Calculated properties

| crystal | space group | method | calculated energy band gap [eV] | measured |
|---|---|---|---|---|
| BiZnO₃ | R3 | r2SCAN | 0.82 | - |
| LiIn₇Si₄F₂₄ | P4̄3m | PBE0 | 5.22 | - |
| Mg₂CdS₃ | Fdd2 | HSE06 | 3.59 | - |
| Y₆BiO₁₂ | R3̄ | r2SCAN | 0.00 | - |
| Sc₅Si₄ | Pnma | r2SCAN | 0.00 | - |
| monoclinic ZnMoO₄ | - | HSE06 | 3.75 | optical gap 3.17 eV (at an unstated temperature, by optical absorption, on a powder of microcrystals) |
| TiZn₄ | Imma | PBEsol | 0.00 | - |
| PbC₂O₄ | P1̄ | HSE06 | 4.15 | - |
| Sr₈Mn₄SnGe₇O₄S₂₄ | Cm | HSE06 | 3.37 | - |
| ZnAl2Te4 | I-4 | HSE06 | 2.44 | - |
| Co₂Sn₁₃ | P1̄ | r2SCAN+rVV10 | 0.00 | - |
| Ag₄SnSe₅ | P1 | HSE06 | 1.35 | - |